compound; space group; system; method; driving force to decompose in water at pH 7 and 1.23 V [eV per atom]; share of its atoms other than O and H that dissolve or leave as gas at pH 7 and 1.23 V [%]; volume of the solids with oxygen that it turns into at pH 7 and 1.23 V, over its own
Y3Cu4; Immm; pH: 7; a Pourbaix diagram (r2SCAN, with tabulated energies of ions and oxides); 4.79; 43; 0.6